First-principles data

Cs2ClBr (P4/mmm), +1.2% (001) biaxial strain
functional: PBE+D3(BJ)
lowest q = 0 optical phonon frequency ν_opt (minus sign if imaginary): 35.17 cm-1

MgCdS2 (R-3m), at a pressure of 12 GPa
functional: r2SCAN+D3(BJ)
volume per atom: 16.7 Å3/atom

Si2CN4 (Aea2), -2.4% biaxial strain in the (001) plane
functional: DFT (PBEsol)
a-axis lattice constant: 5.371 Å
cell parameter along the b axis: 13.64 Å
c: 4.882 Å
crystal density: 2.306 g/cm³
average nearest-neighbor distance ⟨dNN⟩: 1.488 Å
shortest Si–neighbor distance in the first coordination shell: 1.680 Å
experiment: Si2CN4 (Aea2): a = 5.44, b = 13.58, c = 4.81 Å (powder, diffraction, on the paper's own axes)

Sn2BiPCl2, sheet
functional: DFT (r2SCAN)
ΔHf: -0.37 eV/atom

NaLiCoO2 (P21/c)
functional: PBE+U
largest single-site spin moment (m_max): 2.600 μB

β-Ge3N4, -0.75% (0001) biaxial strain
functional: DFT (PBEsol)
remark: without LO-TO splitting
highest phonon wavenumber at q = 0 (without LO–TO splitting): 902 cm-1
experiment: unstrained Ge3N4 (Fd-3m): highest zone-centre phonon 856 cm⁻¹ (powder, Raman spectroscopy)

CdZnS2 (P3m1)
functional: DFT (PBE)
directionally averaged hole effective mass (harmonic mean): 0.417 m_e

MgMnSeTe (Pm), under uniaxial strain of +2% in the [001] direction
functional: DFT-LDA
total magnetic moment per atom: 0.00 μ_B/atom